At the HSE06 level, Mg$_{2}$Cd$_{2}$Se$_{3}$Te (11$\bar{2}$0) (#160) (4.3-Å-thick slab) shows a calculated smallest direct gap of 3.334 eV.

At the HISS level, a slab cut parallel to the (100) plane of AgZnVO$_{4}$ (~8 Å thick) shows a calculated smallest direct gap of 4.387 eV.

According to r2SCAN+rVV10, an atomically thin sheet of SnS$_{2}$ (#166) (2 layers thick) has a calculated smallest direct gap of 2.063 eV. As measured, bulk SnS2 (P-3m1) has a smallest direct gap of 2.88 eV (optical measurement).

At the HSEsol level, MgHg$_{2}$Te$_{3}$ (0 1 0) (#44) (13.8-Å-thick slab) shows a calculated smallest direct gap of 1.477 eV.

According to HSE12+SOC, Ba$_{3}$MgGe$_{2}$ (0 1 0) (#72) (7.7-Å-thick slab) has a calculated smallest direct gap of 0.583 eV.

At the HSE06 level, Cu$_{2}$CdSiS$_{4}$ (1 0 0) (#121) (5.4-Å-thick slab) shows a calculated smallest direct gap of 1.970 eV. Measurements on bulk Cu2CdSiS4 (orthorhombic, Pmn21) find a band gap of 2.45 eV.

At the HSE12 level, RbCa$_{2}$Cl$_{5}$ (1 0 0) (#71) (8.4-Å-thick slab) shows a calculated smallest direct gap of 6.182 eV.

According to HISS, CuAlSeTe (0 1 0) (#9) (4.1-Å-thick slab) has a calculated smallest direct gap of 3.672 eV.

At the r2SCAN+D3(BJ) level, Cs$_{2}$PbCl$_{6}$ (10$\bar{1}$0) (#164) (18.9-Å-thick slab) shows a calculated smallest direct gap of 1.974 eV.

At the HSE06 level, MgCdZnS3 (Imm2) shows a calculated smallest direct gap of 3.064 eV.

At the r2SCAN+D3(BJ) level, Hf2Pt2AlSb (I-42d) shows a calculated smallest direct gap of 1.173 eV.

At the r2SCAN level, Ca$_{2}$PN$_{3}$ (0 0 1) (#64) (11.2-Å-thick slab) shows a calculated smallest direct gap of 2.928 eV.

According to HISS, MgCdZnSe$_{3}$ (0 1 0) (#44) (8.3-Å-thick slab) has a calculated smallest direct gap of 3.164 eV.

According to HSE06, the (010) surface of CaYO2Cl (C2/m) (7.9 Å film) has a calculated smallest direct gap of 4.868 eV.

According to HSE06, a (111) film of Mg8SiSn3 (about 12 Å thick, with Cd for the outermost Mg) has a calculated smallest direct gap of 0.281 eV.

According to optB88-vdW, a slab cut parallel to the (110) plane of Au$_{4}$Si (roughly 8 Å in thickness, outermost Au sites occupied by Cu) has a calculated smallest direct gap of 0.393 eV.